{"formula": "Co3S4", "sg": "Fd-3m", "xc": "OFR2", "formation energy from the elements [eV atom⁻¹]": -0.55, "observed": "formation enthalpy = -347.5 kJ/mol, or -0.5145 eV/atom (linnaeite, 298 K)"}
{"formula": "orthorhombic Lu1 Ni1 Si3", "sg": "Cmmm, #65", "xc": "BEEF-vdW", "formation energy from the elements [eV atom⁻¹]": -0.59}
{"formula": "cubic Fe1 Nb1 Sb1", "sg": "F-43m, #216", "xc": "vdW-DF-cx", "formation energy from the elements [eV atom⁻¹]": -0.37}
{"formula": "orthorhombic Rb1 Sb1", "sg": "P212121, #19", "xc": "HSE06+D3", "formation energy from the elements [eV atom⁻¹]": -0.49, "observed": "formation enthalpy = -100 kJ/mol (298.15 K, National Bureau of Standards selected value)"}